TPSS gives AlB2-type HfB2 (P6/mmm) (+3% uniaxial strain along [0001]) a V/N of 10.0 Å^3/atom. When unstrained HfB2 (P6/mmm) is measured, the volume is 9.90 Å³/atom (diffraction).
TPSS gives CdBe$_{4}$SSe$_{4}$ (No. 160) a V/N of 18.9 Å^3/atom.